1. MgVSbO6 (Cm): GGA-PBEsol average electron effective mass 3.64 m_e
2. La2O2Bi2SeS3, sheet: GGA-PBE reciprocal of the direction-averaged inverse hole effective mass 0.156 m_e
3. Co3 Fe1 (#225): MACE-MPA-0 (machine-learned potential) G_VRH 73.24 GPa, polycrystalline Young's modulus (Hill) 195.4 GPa, ΔE_mix vs. Im3̄m Fe and Im3̄m Co -37.08 meV atom⁻¹, Poisson's ratio (Voigt–Reuss–Hill average) 0.334
4. ordered PbGe₂.₅Si₂.₅ (#156): TPSS near-Fermi-level density of states (DOS, window half-width ≈ 0.4 eV) 0.110 states/eV per atom
5. Al3 As3 Ga2 Sb2(112̄0) (#160), 6.2 Å thick film: GGA-PBEsol electron affinity (EA) 4.97 eV
6. Cd8 S1 Se3 Te4 (#156): GGA-PBEsol (remark: doubtful: the gap is so narrow that the bands may be inverted) reciprocal of the direction-averaged inverse hole effective mass 0.131 m_e
7. Ge8 Ti1 W3 (#6): PET-MAD-S 1.6 (machine-learned potential) atomic volume 15.8 Å3/atom
8. tetragonal potassium acid fluoride(100), 8.4 Å thick film: PBE0@PBE calculated direct band gap 9.672 eV
9. cristobalite silicon(IV) oxide(001) (#92), 8.6 Å thick film: DFT-LDA ionization potential 8.18 eV; vs expt.: SiO2 (amorphous): ionisation energy 9.4 eV
10. Fe2 Ni1 Pt1(010) (#12), 4.0 Å thick film: GGA-PBE net magnetic moment μ 1.76 Bohr magnetons per atom
11. MgZnO2 (Pmn21), (100) surface, 9.9 Å film: PBE+D3 ionization potential 5.86 eV
12. NbS2, sheet: DFT-LDA vacuum work function 6.33 eV
13. AlAg (P4/mmm): PET-OMAD-S (machine-learned potential) atomic volume 16.1 Å3/atom; vs expt.: AlAg (R-3m): volume 17.18 Å³/atom (diffraction)
14. LiInO₂ (lithium indate) (#129), Mn-on-Li substitution, 25% Mn-doped, at a (001) biaxial strain of +1.5% (ordered structure's axes): PBE+D3(BJ) unit-cell parameter a 3.374 Å, cell parameter along the c axis 8.542 Å, mean distance between the dopant and its 4 nearest neighbours 1.972 Å, volume change per atom 3.112 %
15. pyrite-type PtSb2 (Pa-3), neutral Sb-on-Pt antisite, 48-atom cell, Sb-rich: GGA-PBE defect formation energy 1.16 eV
16. Bi1 Sb1 Te3 (#160), nanosheet, 2 ML: DFT-LDA electron affinity (EA) 4.65 eV
17. ordered Sn₀.₁Ge₀.₇Si₀.₂ (#8): r²SCAN near-Fermi-level density of states (DOS, window half-width ≈ 0.4 eV) 0.034 states/eV per atom
18. Si5 Sn1(010) (#44), H-terminated 5.9 Å slab: r²SCAN calculated energy band gap 1.34 eV
19. zeta′-Au₅Sn, neutral Au-on-Sn antisite defect, 24-atom simulation cell, Au-rich chemical potentials: GGA-PBE defect formation energy 0.13 eV
20. β-stannous telluride(001), 12.6 Å thick film: GGA-PBE electron affinity (EA) 3.56 eV; vs expt.: SnTe (cubic, Fm-3m): electron affinity 4.5 eV (298 K)
21. Al1 Ge1 O4 Rb1 (#173): MACE-MPA-0 (machine-learned potential) B0 58 GPa
22. TiS₂ (titanium disulphide) (#164), nanosheet, thickness 1 layer: vdW-DF2 (remark: doubtful: the average over energy may be far from the value at the Fermi level itself, and can even change the other way) near-Fermi-level density of states (DOS, window half-width ≈ 0.2 eV) 0.130 states/eV per atom
23. S4 Ta1 Zr1, neutral S-on-Ta antisite defect in a sheet, relative to the pure elements, supercell of 36 atoms: GGA-PBEsol defect formation energy 4.51 eV
24. O4 Sn1 Ti1(010) (#65), 13.4 Å thick film: r²SCAN calculated energy band gap 2.20 eV